DFT (PBEsol) gives ordered Na0.5Li0.5TaO3 (No. 146) a C44 of 23.42 GPa, a maximum zone-centre vibrational frequency of the computational cell of 783.6 cm⁻¹, a ν_H of 0.300, a polycrystalline longitudinal elastic wave velocity v_l of 4.536 km/s, an aggregate shear-wave velocity V_S of 2.423 km/s and a Debye temperature from elastic wave velocities of 351.8 K.

r2SCAN meta-GGA gives PbSnS2 (010) (No. 38) (thickness t = 8.2 Å) an IP of 5.39 eV.

DFT (PBEsol) gives Al3GaAs4 (P-43m) (remark: doubtful) a static dielectric constant of 12.6.

MACE-MPA-0 (machine-learned potential) predicts that a neutral missing In atom in chalcopyrite CuInSe2 (No. 122) (32-site supercell, all Δμ = 0 relative to the elemental phases) has a formation energy E_f of 2.03 eV.

DFT (PBE) predicts that a neutral Al-on-Y antisite in YAl2N3 (P-3m1) (24-atom cell, from the pure elements) has a formation energy E_f of 0.61 eV.

DFT (PBE) predicts that SrPt5 (No. 191) has a density of states within about 0.4 eV of the Fermi energy of 0.713 states/eV per atom.

r2SCAN+D3(BJ)-ATM gives Ga4P2SbAs (I-4) a maximum zone-centre vibrational frequency of the computational cell of 366.2 cm⁻¹ and a ΔH_mix relative to Ga2PAs (I-42d) and Ga2PSb (I-42d) of 13.28 meV/atom.

r2SCAN meta-GGA gives Hg-site Au (site 1 of 3) in Cd3Hg3STe5 (No. 8) (site fraction 1/9) (remark: doubtful: it includes the strain energy of another functional's geometry) an energy of substitution of 0.89 eV.

DFT (PBEsol) gives a neutral Mg vacancy in BaSrMgTeO6 (F-43m) (40-atom cell, from the pure elements) a formation energy E_f of 8.37 eV.

PET-OMat-S (machine-learned potential) predicts that wurtzite ZnTe (11-20) (No. 186) (thickness t = 8.6 Å) has a surface energy of 0.20 J/m^2. Experimentally, ZnTe (F-43m) has a surface energy of 0.56 J/m² ((110) face, fracture energy, fracture experiments).

r2SCAN meta-GGA gives Sn-site Al (site 2 of 6) in Sn6C5Ge (No. 156) (site fraction 1/18) an energy of substitution of -2.11 eV.

DFT (PBEsol) gives a neutral missing Si atom in orthorhombic MgSiN2 (32-site supercell, all Δμ = 0 relative to the elemental phases) a formation energy E_f of 12.07 eV.

DFT (PBEsol) gives Zr-site Hf in Zr2InN MAX phase (site fraction 1/16) a density of states within about 0.4 eV of the Fermi energy of 0.395 states/eV per atom.

DFT-LDA gives the (001) surface of SrHfO3 (Pnma) (11.5 Å film) an IP of 6.13 eV.

DFT (PBE) gives Au substituting for Cu in LaCu2Ge2 (I4/mmm) (1 in 10) a density of states within about 0.4 eV of the Fermi energy of 0.285 states/eV per atom.

DFT-LDA gives a neutral missing Ge atom (site 4 of 5) in Ge5Si7 (No. 156) (36-atom supercell) a maximum spin magnetic moment on a single atom of 0.000 μB.

DFT (PBE) predicts that HfZrTi2O8 (I-4m2) has a ρ of 5.487 g/cm^3, a mean nearest-neighbour (NN) spacing of 1.862 Å, an a of 6.823 Å, a lattice parameter c of 6.416 Å and an average distance from Ti to its 4 nearest neighbors of 1.811 Å.

revPBE gives Pt (Fm-3m) a density of states within about 0.4 eV of the Fermi energy of 1.463 states/eV per atom.

HSEsol gives NaAgH2F4 (010) (No. 12) (thickness t = 8.8 Å) an electron affinity of 2.55 eV.

PBE+D3(BJ) gives HfTaTe4 (No. 10) a mean interlayer d-spacing of 6.554 Å.

rVV10 gives As substituting for Te (site 1 of 3) in W2SeTe3 (P3m1) (16.7% As) (remark: doubtful) a total spin moment m_s of the cell of 0.160 μB and a maximum spin magnetic moment on a single atom of 0.092 μB.

DFT (PBEsol) gives a neutral missing Ga atom (site 2 of 2) in ordered Sc0.25Al0.25Ga0.5N (No. 160) (32-atom supercell at +0.8% (0001) epitaxial strain) (remark: doubtful: the moment doesn't fit the electron count, so bands are partly filled on this k-mesh) a total spin moment m_s of the cell of 1.63 μB and a maximum spin magnetic moment on a single atom of 0.120 μB.

DFT (PBEsol) predicts that Zn6SeTe5 (C2) has a calculated lowest direct bandgap of 1.136 eV.

DFT (PBEsol) predicts that Hf4ZrNbC2N4 (No. 38) has a density of states within about 0.4 eV of the Fermi energy of 0.276 states/eV per atom and a ΔH_mix relative to Hf2ZrCN2 (I4mm) and Hf2NbCN2 (I4mm) of -0.032 meV/atom.

DFT (PBEsol) predicts that rutile-type MnF2 (001) (thickness t = 6.6 Å) (remark: not the ground state) has a surface energy of 0.55 J/m^2.

GFN1-xTB (tight binding) gives spinel GeSi2N4 a V/N of 9.5 Å3/atom.

DFT (PBE) gives Ga at a substitutional site in diamond cubic Si (site fraction 1/32) (remark: doubtful) an average distance from the dopant site to its 4 nearest neighbors of 2.406 Å.

PET-MAD-S 1.6+D3(BJ) (machine-learned potential) gives a neutral missing F atom in a sheet of SrBiS2F (20-site supercell, all Δμ = 0 relative to the elemental phases) a formation energy E_f of 5.35 eV.

PET-MAD-S 1.6 (machine-learned potential) predicts that AuCu5 (No. 10) has a V/N of 12.7 Å3/atom.

SevenNet-l3i5+D3(BJ) (machine-learned potential) predicts that ordered Ba0.5Sr0.5SnO2 (No. 4) has a B_0 of 44 GPa.

DFT (PBEsol) gives AlInGaPSb2 (110) (No. 20) (thickness t = 11.5 Å) an electron affinity of 3.71 eV.

r2SCAN meta-GGA predicts that rock-salt RbF (Fm-3m) has a V/N of 22.4 Å3/atom. As measured, it has a volume of 22.43 Å³/atom (diffraction).